Simulation summary

crystal; space group; system; theory; remark; result; lab value
monoclinic silver orthovanadate; -; -; DFT-r2SCAN; -; ε∞ (r2SCAN) 5.91; -
PdBaS2; Cmcm; neutral sulfur vacancy (VS); r2SCANh; -; total magnetic moment change ΔM upon vacancy formation 0.00 μ_B; -
YAG (Y3Al5O12); Ia-3d; -; DFT-HSE06; -; "calculated minimum direct band gap 6.26 eV; calculated Eg (with SOC) 6.24 eV"; band gap = 8.0 eV, optical gap = 6.4 eV (garnet, single crystal)
holmium(III) arsenate; I41/amd; -; DFT-r2SCAN; -; "density ρ 6.53 g/cc; formation energy with respect to competing phases -302 meV atom⁻¹"; -
HgAg2Se2; C2/m; -; DFT-r2SCAN; -; ε∞ (r2SCAN) 8.19; -
Sn4LuSr23O32; Cmmm; -; r2SCANh; -; "density ρ 5.13 g/cc; formation energy with respect to competing phases 63 meV atom⁻¹"; -
Ti15Cu8SiO40; P1; -; DFT-HSE06; -; average volume per atom 10.4 Å^3/atom; -
CdCuAgSiTe4; I-4; -; DFT-HSE06; -; calculated band gap 1.16 eV; -
SnGe4O9(21-31) slab; P321; -; DFT-r2SCAN; perhaps lowered by a distortion; surface energy σ 0.64 J/m2; -
SnPt2Gd(0001) slab; P63/mmc; -; DFT-r2SCAN; -; surface energy σ 1.36 J/m2; -
ZnCd5O6; C2/m; hydrogen at an interstitial site (H_i); DFT-r2SCAN; may include the filling of a band; interstitial hydrogen binding energy -0.10 eV; -
Ti8CdCa7Te8O48; P312; -; r2SCANh; -; calculated band gap 4.01 eV; -
zinc indium selenide; I-4; -; r2SCAN+rVV10; -; "density ρ 5.40 g/cc; formation energy with respect to competing phases -20 meV atom⁻¹; cohesive energy (E_coh) 3.26 eV atom⁻¹"; density = 5.44 g/cm³ (defect chalcopyrite)
r-BS; R-3m; -; HSE06+D3; -; E_form -0.51 eV atom⁻¹; -
CdCN2; I-42d; -; r2SCAN+rVV10; -; average volume per atom 16.1 Å^3/atom; CdCN2 (R-3m): volume = 13.10 Å³/atom (diffraction)
TcSi(211) slab; P213; -; DFT-r2SCAN; -; surface energy σ 2.65 J/m2; -
NbTi2O6; P-31m; compare: mixture; RPBE; -; "GGA-RPBE atomic volume 11.10 Å^3/atom; RPBE enthalpy of formation ΔHf at 0 K -2.634 eV atom⁻¹; largest magnetic moment on any atom in GGA-RPBE 0.24 μ_B"; -
WLaBO6(001) slab; P21; -; DFT-r2SCAN; -; surface energy σ 0.68 J/m2; -
Rh9Er2B6; P6/mmm; -; DFT-r2SCAN; -; "density ρ 9.69 g/cc; formation energy with respect to competing phases -12 meV atom⁻¹; total DOS at the Fermi energy 0.17 per eV per atom"; -
spinel ZnY2S4; -; -; DFT-HSE06; -; "calculated minimum direct band gap 1.64 eV; calculated Eg (with SOC) 1.61 eV"; -
Pt2CoFe; P4/mmm; -; DFT-r2SCAN; -; ΔE for the lowest-energy site swap of two unlike atoms -0.29 eV; -
Mg4Sb2O9; P-3c1; (10-10) surface; r2SCAN+rVV10; -; IP 6.24 eV; -
Sb4Se3S3; P21/m; -; DD-RSH-CAM with spin-orbit coupling; -; calculated band gap 1.45 eV; Sb4Se3S3 (alloy, Pnma): band gap = 1.33 eV (nanostructure, optical absorption)
SrCeO3; R-3; -; DFT-r2SCAN; -; net magnetization 0.00 μB/atom; -